Computed values

## CuAu-ordered InGaP2 (P-4m2)
GGA-PBE results
bulk modulus: 67 GPa

## niobium tungsten silicide (NbWSi) (P-62m, #189)
PET-OMat-S (machine-learned potential) results
formation energy: -0.4 eV/atom

## PbFCl-type bismuthyl bromide
rev-vdW-DF2 results
remark: without LO-TO splitting
highest zone-center phonon frequency: 450 cm-1

## cesium tantalum sulfide (CsTaS3) (P6_3mc, #186)
r2SCAN+rVV10 results
calculated smallest direct gap: 0.669 eV

## RbPbI2Br (Pmmm, #47), at 1.5 GPa
PET-OMAD-S+D3(BJ) (machine-learned potential) results
volume: 37 Å³/atom

## InGa3AlSb5 (Imm2)
MACE-MPA-0 (machine-learned potential) results
bulk modulus: 48 GPa

## tungsten titanium selenide (WTiSe4), 2D sheet
vdW-DF-C09 results
density of states within about 0.2 eV of the Fermi level: 0.520 states/eV per atom

## rutile ferrous fluoride (P4_2/mnm, #136), uniaxial ε_[001] = +1%, ε⊥ = 0
GGA-PBE results
calculated smallest direct gap: 0.410 eV

## intermetallic MnGa4 (Im-3m, #229), ε_[111] = -3%, uniaxial
GGA-PBE results
volume: 17 Å³/atom

## Al4As3Sb (Amm2, #38)
HSEsol results
calculated band gap: 1.4 eV

## Cr2SeTe (Amm2, #38), -0.75% isotropic strain within the (100) plane
GGA-PBEsol results
net magnetic moment: 0.0 μB/atom

## yttrium monochloride (YCl) (R-3m, #166)
PBE+D3(BJ) results
formation energy: -1.6 eV/atom

## Zn5SSe2Te2 (Imm2, #44)
r²SCAN results
density: 5.281 g/cm³
mean distance to the nearest neighbour: 2.476 Å
lattice constant a: 4.107 Å
lattice constant b: 4.107 Å
lattice constant c: 28.78 Å
mean distance from the Zn site to its 4 nearest neighbours: 2.510 Å

## Pb4Sb2S5Te2 (R-3m, #166)
DFT-LDA results
formation energy: -0.6 eV/atom

## AlB5P6 (Amm2, #38), at 4 GPa
PBE+D3(BJ) results
lattice constant a: 6.268 Å
lattice constant b: 3.247 Å
lattice constant c: 17.41 Å
density: 2.502 g/cm³
mean distance to the nearest neighbour: 1.868 Å
shortest distance from B to its first shell of neighbours: 1.772 Å

## H2FeO2 (P-3m1)
HSE results
calculated band gap: 2.6 eV

## PbCd5S3Se3 (Cm, #8)
GGA-PBEsol results
volume: 28 Å³/atom

## orthorhombic indium(II) sulfide
GGA-PBEsol results
remark: without LO-TO splitting
highest zone-center phonon frequency: 318 cm-1
observed: highest zone-centre phonon 317.6 cm⁻¹ (single crystal, 300 K, Raman scattering)

## MoGeSi (Pnma, #62)
GGA-PBE results
calculated band gap: 0.0 eV

## intermetallic AgCu2Al (R3m, #160)
PET-OMAD-S (machine-learned potential) results
remark: without LO-TO splitting
highest zone-center phonon frequency: 274 cm-1

## Ga4Se3S (P3m1, #156)
PET-MAD-S 1.6+D3(BJ) (machine-learned potential) results
formation energy: -0.7 eV/atom

## TiSi2GeO8 (P-1, #2), at 16 GPa
GW (G0W0 from PBEsol) results
calculated band gap: 4.1 eV

## niobium chromium germanide (Nb4CrGe) (P4/mcc, #124)
GGA-PBE results
lattice constant a: 6.298 Å
lattice constant c: 5.194 Å

## scandium indium gallium oxide (ScInGa2O6) (R3, #146)
GGA-PBE results
mean electron effective mass: 0.29 m_e